Calculated properties

HSE06 run on Ag2BaSe2 (I4_1/amd, #141) finished: calculated energy gap = 2.82 eV
r2SCAN run on RuTi3 (Immm, #71), +1% biaxial strain in the (001) plane (remark: without LO-TO splitting) finished: top zone-centre optical mode = 276 cm^-1
PBEsol run on Ti2BaP2 (I4/mmm, #139) finished: intrinsic resistivity at 300 K = 33.1 μΩ·cm
DD-RSH-CAM run on cubic Ca2Sn (Fm-3m), -1% uniaxial strain along [001] finished: calculated energy gap = 0.97 eV [experimental value: unstrained Ca2Sn (Pnma): band gap 0.9 eV (298 K, from conductivity slope or optical absorption edge, not stated which)]
r2SCAN run on Ta2SrO6 (C2/m, #12) finished: lowest zone-centre optic mode frequency (negative when imaginary) = 105.8 cm^-1, κl,avg (300 K) = 7.192 W m-1 K-1, direction-averaged lattice contribution to the thermal conductivity at 300 K with every element isotopically pure = 7.203 W m-1 K-1
HSE06 run on Ti2Nb2CN3 (Pm, #6), on the lattice of Nb2W2CN3 finished: net magnetization = 0.31 μB per atom
r2SCAN run on FeMn2Nb3 (P4/mmm, #123) finished: mean atomic volume = 14.3 Å³/atom
BLYP run on CaC2N2SeS (P-1, #2) (remark: doubtful: it includes the strain energy of another functional's geometry) finished: formation energy = -0.51 eV/atom
PET-MAD-S 1.6 (machine-learned potential) run on ZnSnS2 (P-3m1, #164) finished: elastic stiffness constant C44 = 23.89 GPa, VRH Poisson's ratio = 0.361, longitudinal wave speed cL in a polycrystal = 4.482 km s⁻¹, isotropic aggregate VS = 2.092 km s⁻¹, Debye temperature from elastic wave velocities = 257.2 K
r2SCAN run on W3Ti2C2N3 (P-6m2, #187) (remark: doubtful) finished: c-axis ρe-ph at 300 K = 491.0 μΩ·cm
HSE06 run on Zn2HgCdS4 (R3m, #160), -3% uniaxial strain along [11-20] finished: lowest zone-centre optic mode frequency (negative when imaginary) = 28.68 cm^-1
PBEsol run on YLi2NaP2 (P-3m1, #164) finished: Debye temperature from elastic wave velocities = 497.8 K
mTASK run on NbLa2LiO6 (P2_1/c, #14), +1% biaxial strain in the (001) plane, other dimensions held finished: calculated energy gap = 4.65 eV
PET-OMAD-S (machine-learned potential) run on Zn2Ag2MgSr (P-3m1, #164) (remark: without LO-TO splitting) finished: top zone-centre optical mode = 211 cm^-1
WC run on RhPt (P4/mmm) (remark: doubtful) finished: mean magnitude of the group velocity on the Fermi surface = 3.886 10⁵ m/s
WC run on Si (Ia-3, #206), at 2 GPa (remark: without LO-TO splitting) finished: top zone-centre optical mode = 479 cm^-1 [experimental value: Si (diamond cubic, Fd-3m) at ambient pressure: highest zone-centre phonon 520.4 cm⁻¹ (Raman spectroscopy)]
PBEsol run on AlRbSi (P-6m2, #187) finished: elastic stiffness constant C13 = 4.62 GPa, elastic stiffness constant C33 = 45.90 GPa, elastic stiffness constant C44 = 12.13 GPa, VRH Poisson's ratio = 0.224, longitudinal wave speed cL in a polycrystal = 4.926 km s⁻¹, isotropic aggregate VS = 2.937 km s⁻¹
r2SCAN+rVV10 run on VAgBaRbSe4 (I-4, #82) finished: average DOS within approximately ±0.2 eV of the Fermi level = 0.278 states/eV per atom, spin polarisation near the Fermi level = 99.78 %, maximum site-projected spin moment = 1.141 μ_B
PET-MAD-S 1.6 (machine-learned potential) run on TaCu5 (P4/mmm) (remark: doubtful: it relaxed to a cell whose proportions differ from the given one's by over 8%) finished: Voigt–Reuss–Hill shear modulus = 40.86 GPa, polycrystalline Young's modulus (Hill) = 112.5 GPa, elastic stiffness constant C11 = 172.2 GPa, elastic stiffness constant C12 = 139.0 GPa, elastic stiffness constant C13 = 145.5 GPa, elastic stiffness constant C33 = 161.8 GPa
r2SCAN run on Au2AgPd2Sn (P-4m2) finished: calculated energy gap = 0.00 eV
WC run on Rb2Li2ZrTe4 (C222) finished: average electron effective mass = 0.96 m_e
PBEsol run on orthorhombic perovskite InBiO3 (Pna2_1, #33), -1.2% biaxial strain in the (001) plane finished: static εr = 31.9 [experimental value: InBiO3 (Pnma): static permittivity 45 (film, impedance analyser)]
r2SCAN run on Sr6SiGeO2 (Imm2) finished: lowest zone-centre optic mode frequency (negative when imaginary) = 11.33 cm^-1
PET-OMAD-S (machine-learned potential) run on ZnRh2Cd (Fm-3m, #225) finished: formation energy = -0.16 eV/atom